Formula; Space group; Case; expt.; Theory; Remark; V/N [Å³ per atom]
In4PAsSb2; R3m, no. 160; -; -; DFT (PBEsol); -; 30.6
SbGaAlAs3; C222_1, no. 20; -; -; MACE-MPA-0 (machine-learned potential); doubtful: it relaxed to a cell whose proportions differ from the given one's by over 8%; 26.6
Cd6S5Se; P31m, no. 157; -; -; SevenNet-0 (machine-learned potential); -; 26.8
AlYO3; Pnma, no. 62; -2.4% (001) biaxial strain; unstrained AlYO3 (P63/mmc): volume 12.34 Å³/atom (diffraction); DFT (PBEsol); -; 9.8
L12 Ir3Sc; Pm-3m, no. 221; -; -; DFT (r2SCAN); -; 15.0
Ga2CuNaO4; P-6m2, no. 187; -; -; DFT (PBEsol); -; 11.6
shandite-type In2Ni3Se2; -; -1.5% (11-20) biaxial strain; -; hybrid DFT (HSE06); -; 16.9
HgKCsTe; F-43m, no. 216; -; -; DFT (r2SCAN); -; 41.2
Sr5TeSe4; I4/mmm; at 1 GPa; -; hybrid DFT (HSE06); -; 31.5
Sn6S3TeSe2; Cm, no. 8; -; -; BLYP; doubtful: it relaxed to a cell whose proportions differ from the given one's by over 8%; 32.0
ZnBaO2; Cmcm, no. 63; -; ZnBaO2 (P3121): volume 17.00 Å³/atom (diffraction); PET-OMAD-S (machine-learned potential); -; 15.2
SnCdPb2S4; Pmm2, no. 25; -; -; DFT (r2SCAN); -; 24.5
ordered InAs0.8Sb0.2; I-4m2, no. 119; -; -; DFT (r2SCAN); -; 29.8
ordered Ga0.5Al0.5N; P-4m2, no. 115; under 2.5 GPa pressure; -; DFT (PBEsol); -; 10.8
Na2MgC2O6; R-3m; -; Na2MgC2O6 (R-3): volume 10.54 Å³/atom (diffraction); MACE-MPA-0 (machine-learned potential); -; 11.2
NiLaGe; P-6m2, no. 187; -; -; DFT (r2SCAN); -; 21.3
Mo2RhCu; Pmmm; -; -; GAM; -; 14.4
WTi5C3; P3m1, no. 156; -; -; MACE-MPA-0 (machine-learned potential); -; 12.9
LiAlGe; F-43m; -; volume 17.81 Å³/atom (293 K, diffraction); revTPSS; -; 17.8
In2NbTi3; P4/mmm, no. 123; under 10 GPa pressure; -; DFT (PBEsol); -; 16.7
Sn2Ca6O; Fm-3m, no. 225; -; -; DFT (r2SCAN); -; 26.5
ordered Mo0.5W0.5C; P6_3/mmc, no. 194; -; -; PET-OMat-S (machine-learned potential); -; 10.5
ThHfF8; I-4m2, no. 119; -; -; hybrid DFT (HSE06); -; 14.3
PbSrAg4O4; C2, no. 5; -; -; OFR2; -; 17.5
FeMnSe2; P-4m2, no. 115; -; -; vdW-DF-cx; -; 17.7
MnCo2Ge; Fm-3m; +0.8% uniaxial strain along [111]; -; DFT (r2SCAN); -; 11.5
RhTa2Zr2; I4/mmm, no. 139; -; -; PET-OMAD-S (machine-learned potential); -; 18.2
ZnTi2N MAX phase; -; -1% (0001) biaxial strain; -; AM05; -; 12.6
β-PbO2; P4_2/mnm, no. 136; -2.4% (100) biaxial strain; unstrained PbO2 (P42/mnm): volume 13.88 Å³/atom (diffraction); PET-OMAD-S (machine-learned potential); -; 14.1
IrCuAl2; Cmme; -; -; r2SCAN+SOC; -; 13.3
HfSc2N; Immm, no. 71; -1.2% (001) biaxial strain; -; PET-OMat-S (machine-learned potential); -; 17.8
TiPd2; I4/mmm; -; -; hybrid DFT (HSE06); -; 15.2